Calculated properties

Re4Fe2PtNi3 (P4mm); r2SCAN+SOC; density of states within about 0.2 eV of the Fermi level: 0.853 states/eV per atom; largest spin moment on one atom: 2.421 μB; largest orbital moment on one atom, in size: 0.122 μB
intermetallic Pd₆CuAu (P2/m, #10); N12 (remark: doubtful: the average over energy may be far from the value at the Fermi level itself, and can even change the other way); density of states within about 0.2 eV of the Fermi level: 1.494 states/eV per atom
intermetallic Fe₁₀CoPd (C2/m, #12), -1% [010] uniaxial strain; HSE06; net moment: 2.59 μB/atom
Bi2S3 (P21/m); r2SCAN; bulk modulus: 22 GPa; vs experimental value: Bi2S3 (Pnma): bulk modulus 36.6 GPa (pressure-volume equation of state)
intermetallic W₂CoPt₉ (P4/mmm, #123); PET-OMat-S (machine-learned potential); shear modulus (Hill average): 87.92 GPa; Young's modulus (Hill average): 234.8 GPa; elastic constant C11: 326.9 GPa; elastic constant C12: 191.9 GPa; elastic constant C13: 196.8 GPa; elastic constant C33: 317.0 GPa
intermetallic Fe₃Pt₄In (Pmmm, #47), in the unit cell of Fe₃Pt₄Al; HSE06; net moment: 1.34 μB/atom
AgBC₄N₄ (P-43m, #215), at 1.5 GPa; WC; mean electron mass: 2.87 m_e
MgHg₂Hf₃Ti₃Ag₃ (Cmm2, #35), +1% [010] uniaxial strain, lateral dimensions fixed; r2SCAN+SOC; density of states within about 0.4 eV of the Fermi level: 0.564 states/eV per atom
Ca2CuAgNiO2S2 (I-4m2); PBEsol+DMFT; largest lasting moment of a d shell in the paramagnet: 1.611 μB; largest instantaneous moment of a d shell: 1.712 μB
ScTaCoSi2 (C2/m); MACE-MPA-0 (machine-learned potential); volume: 14.8 Å³/atom
intermetallic ZrNbGa₄ (P6/mmm, #191); PET-OMat-S (machine-learned potential); energy of formation: -0.23 eV/atom
intermetallic Sc₂FeCo (P4/mmm, #123); MACE-MPA-0 (machine-learned potential); elastic constant C44: 38.41 GPa; Poisson's ratio (Hill average): 0.324; longitudinal speed of sound in a polycrystal: 5.740 km/s; transverse speed of sound in a polycrystal: 2.928 km/s; elastic Debye temperature: 392.9 K
Cu2Se3 (Immm); MACE-MPA-0 (machine-learned potential) (remark: without LO-TO splitting); top optical phonon: 206 cm-1
BiAsO₄ (I4₁/a, #88); r2SCAN; hole mass (harmonic mean over directions): 1.071 m_e
intermetallic NbNi₂ (Fd-3m, #227), +1.6% isotropic strain within the (001) plane; PBEsol+DMFT; largest lasting moment of a d shell in the paramagnet: 0.311 μB; largest instantaneous moment of a d shell: 1.784 μB; mass enhancement of the quasiparticles: 1.370
Ga₃AlAs₃Sb (R3m, #160), -1.2% isotropic strain within the (0001) plane; HSE06; volume: 23.9 Å³/atom